First-principles data

compound	symmetry	case	method	result	experiment
NaHZnSiO4	P212121	+2.25% biaxial strain in the (100) plane	GGA-PBEsol	unit cell dimension a 5.085 Å; lattice constant b 7.831 Å; unit-cell edge length c 9.545 Å; ρ 3.171 g/cm^3; ⟨d_NN⟩ 1.612 Å; d_min(Na–first shell) 2.448 Å	-
Ir2CoAl3	C2/m	-	GGA-PBEsol	unit cell dimension a 12.46 Å; lattice constant b 4.158 Å; unit-cell edge length c 7.233 Å; ρ 11.36 g/cm^3; ⟨d_NN⟩ 2.510 Å; lattice angle β of the conventional cell 125.2 deg	-
AlIn₂Bi₂As	P6̄m2, hexagonal	at 1 GPa	LDA	unit cell dimension a 4.443 Å; unit-cell edge length c 11.04 Å; ρ 6.596 g/cm^3; ⟨d_NN⟩ 2.693 Å; mean bond length between the Al site and its 3 nearest neighbours 2.565 Å	-
Ge₇C	P3m1, trigonal	+1.6% biaxial strain in the (0001) plane	r²SCAN	unit cell dimension a 3.887 Å; unit-cell edge length c 12.64 Å; ρ 5.225 g/cm^3; ⟨d_NN⟩ 2.301 Å; d_min(C–first shell) 2.015 Å; maximum distance from C to its first-shell neighbors 2.317 Å	-
Nb7Ni6	R-3m	-	GGA-PBE	unit cell dimension a 4.927 Å; unit-cell edge length c 26.93 Å; ρ 8.820 g/cm^3; ⟨d_NN⟩ 2.568 Å; d_min(Nb–first shell) 2.560 Å; maximum distance from Nb to its first-shell neighbors 3.158 Å	-
ScSb₃Se₃Te₃	Cm, monoclinic	at 3 GPa	GGA-PBE	unit cell dimension a 13.98 Å; lattice constant b 3.986 Å; unit-cell edge length c 10.00 Å; ρ 6.139 g/cm^3; ⟨d_NN⟩ 2.763 Å; d_min(Sb–first shell) 2.719 Å	-
NbReSi4	C2/m	+2.4% biaxial strain in the (001) plane	GGA-PBE	unit cell dimension a 8.765 Å; lattice constant b 3.307 Å; unit-cell edge length c 6.458 Å; ρ 7.542 g/cm^3; ⟨d_NN⟩ 2.648 Å; d_min(Nb–first shell) 2.653 Å	-
Fe3NiN	Pm-3m	-	GGA-PBEsol	unit cell dimension a 3.730 Å; ρ 7.686 g/cm^3; ⟨d_NN⟩ 2.020 Å; d_min(Ni–first shell) 2.638 Å; maximum distance from Ni to its first-shell neighbors 2.638 Å	a = 3.79 Å (cubic, 293 K)
MnFePt₂	Pmmm, orthorhombic	-1.6% uniaxial strain along [010]	GGA-PBE	unit cell dimension a 2.796 Å; lattice constant b 3.636 Å; unit-cell edge length c 5.582 Å; ρ 14.66 g/cm^3; ⟨d_NN⟩ 2.680 Å; d_min(Fe–first shell) 2.676 Å	-
ordered Ta₀.₂₅Nb₀.₇₅N	Imm2, orthorhombic	-	r²SCAN	unit cell dimension a 2.950 Å; lattice constant b 11.52 Å; unit-cell edge length c 5.109 Å; ρ 9.864 g/cm^3; ⟨d_NN⟩ 2.222 Å	-
orthorhombic tridymite (SiO2)	C2221	-	GGA-PBE	unit cell dimension a 5.034 Å; lattice constant b 8.901 Å; unit-cell edge length c 8.382 Å; ρ 2.125 g/cm^3; ⟨d_NN⟩ 1.621 Å; d_min(Si–first shell) 1.616 Å	a = 5.034, b = 8.755, c = 8.212 Å (diffraction, on the paper's own axes), density 2.26 g/cm³ (α-tridymite, natural mineral)
ScInGa₂Al₂N₆	Cm, monoclinic	-	r²SCAN	unit cell dimension a 11.93 Å; lattice constant b 3.271 Å; unit-cell edge length c 7.771 Å; ρ 4.947 g/cm^3; ⟨d_NN⟩ 1.945 Å; lattice angle β of the conventional cell 104.6 deg	-
Y₂SSe₂	P6̄m2, hexagonal	+2% biaxial strain in the (0001) plane	GGA-PBEsol	unit cell dimension a 4.411 Å; unit-cell edge length c 8.907 Å; ρ 4.069 g/cm^3; ⟨d_NN⟩ 2.764 Å; d_min(Y–first shell) 2.547 Å; maximum distance from Y to its first-shell neighbors 3.003 Å	-
ordered Sn₀.₂₅Ge₀.₇₅	P6̄m2, hexagonal	+1% biaxial strain in the (0001) plane	r²SCAN	unit cell dimension a 4.215 Å; unit-cell edge length c 13.63 Å; ρ 5.329 g/cm^3; ⟨d_NN⟩ 2.504 Å; d_min(Sn–first shell) 2.609 Å; maximum distance from Sn to its first-shell neighbors 2.843 Å	-
LaBi₂	Cmce, orthorhombic	-2% biaxial strain in the (010) plane	GGA-PBEsol	unit cell dimension a 6.421 Å; lattice constant b 6.519 Å; unit-cell edge length c 17.69 Å; ρ 9.988 g/cm^3; ⟨d_NN⟩ 3.186 Å; d_min(La–first shell) 3.262 Å	-
Rb₂NiSn₂O₆	C222₁, orthorhombic	-	PBE+U	unit cell dimension a 6.935 Å; lattice constant b 10.77 Å; unit-cell edge length c 11.62 Å	-